DFT results

monoclinic MgZr2N3 (C2/c), wavelength: 555, thickness: 200; PBEsol; minimum ħω_p over polarizations: 4.39 eV; second-highest principal plasma energy divided by the highest: 1; photon-energy span of the optically clear window above the lowest-lying plasmon mode: 0.42 eV; power reflection coefficient at 555 nm: 17 %; LSPR quality factor −ε′/ε″ (λ = 555 nm): 0.00; CIELAB L*: 50
orthorhombic La2OTe4 (Amm2); r²SCAN, for the best-conducting or the mean polarisation (remark: above a zero of ε1 at 2.57 eV that is too damped to count); lowest plasmon energy (best-conducting or mean polarization): 14.51 eV
Sc3ZrC3O (R-3m); r2SCAN; total magnetic moment per atom: 0.0 μ_B/atom
CuCdSi3Sb5 (P1); r²SCAN+rVV10; total magnetic moment per atom: 0.0 μ_B/atom
Ti2WC3 (C2/m); r2SCAN; rigidity modulus: 220 GPa; Young's modulus (Y): 533 GPa
wurtzite aluminum antimonide; DD-r²SCANH with spin-orbit coupling; theoretical energy band gap: 1.6 eV; vs experiment: AlSb (F-43m): band gap = 1.68 eV (27 K)
tetragonal HgCd2SeS2 (I-4m2); r²SCAN+rVV10; incompressibility: 59 GPa
hexagonal Li4(O2)F2 (P63/mmc); HSE06; theoretical energy band gap: 5.2 eV